Q: What does PBEsol give for the (100) Cu2Sb-type manganese aluminum germanide surface (9.6 Å thick layer)?
A: The calculated band gap is 0.00 eV.
When bulk MnAlGe (P4/nmm) is measured, the band gap is 0 eV (metallic, no gap).

Q: What does PBEsol give for a thin (101)-oriented layer of Mg2Y3Sc intermetallic (thickness ≈ 14 Å, indexed as {301} in the underlying tetragonal cell, In substituted for the outermost Mg)?
A: The workfunction is 3.50 eV.

Task: estimate the HISS result for the (10-10) surface of RbKNaSb in P-3m1 (9.7 Å film).
Answer: electron affinity 2.08 eV

Q: What does r²SCAN+SOC give for AgCu9 intermetallic in Cmmm?
A: The mean density of states in a window of roughly ±0.2 eV centred on EF is 0.289 states/eV per atom.

Q: What does PBEsol give for VNbRbCsN4 in F-43m?
A: The Poisson's ratio (Voigt–Reuss–Hill average) is 0.357, the longitudinal sound velocity vl (polycrystalline) is 5.808 km/s, the vt (polycrystal) is 2.736 km/s and the Debye temperature from elastic constants is 340.5 K.

Task: estimate the PBEsol result for the point defect Cd_{Ga} in Gd3GaO (gadolinium gallium oxide) in C222 (sublattice concentration 1/6).
Answer: cell parameter a 6.661 Å, unit cell dimension b 6.662 Å, cell parameter along the c axis 4.710 Å, mean dopant-site bond length (CN = 12) 3.359 Å and ΔV_atom/V_atom 0.844 %

Q: What does PBEsol+D3(BJ) give for the (11-20) surface of CdZn4S2Te3 in R3m (4.2 Å film) (remark: doubtful: it includes the strain energy of another functional's geometry)?
A: The surface energy γ is 0.53 J m-2.

Task: estimate the rVV10 result for a neutral Te interstitial in Pb4S3Te in Pm (32-atom cell, from the pure elements).
Answer: ΔEf 1.78 eV

Q: What does BLYP give for the (11-20) surface plane of Rb2NaIrCl6 (rubidium sodium iridium chloride) in P-3m1 (10.5 Å thick layer)?
A: The ionization potential is 4.94 eV.

Q: What does HSE06 give for the point defect Al_{Si} (site 4 of 4) in Ti3Si4C7 in R3m (25% Al substitution)?
A: The calculated HOMO-LUMO gap is 0.000 eV.

Q: What does SCAN give for Nb2W3MoC6 in Pmm2?
A: The mean density of states in a window of roughly ±0.4 eV centred on EF is 0.445 states/eV per atom.

Q: What does HSE06 give for Hf substituting for Sc (site 1 of 2) in LaY3Sc4O12 in Pm (1 in 8)?
A: The calculated max. energy gap near EF is 5.938 eV and the calculated HOMO-LUMO gap is 0.000 eV.

Q: What does AM05 give for a neutral Pb vacancy in CaPb4S5 in I4/m (30-atom cell)?
A: The calculated max. energy gap near EF is 1.306 eV and the calculated HOMO-LUMO gap is 0.000 eV.

Task: estimate the HSE06 result for the (010) NaO2Br surface in P2_1/c (17.0 Å thick layer).
Answer: electron affinity 1.78 eV

Q: What does PET-OMat-S (machine-learned potential) give for the point defect Sn_{Ga} in a sheet of GaIn3Se3S (sublattice concentration 1/4)?
A: The ΔE_sub is 0.76 eV.

Task: estimate the PBEsol result for a neutral N interstitial in Pd3Ni3Ge2Si in P31m (27-atom cell, from the pure elements).
Answer: ΔEf 3.23 eV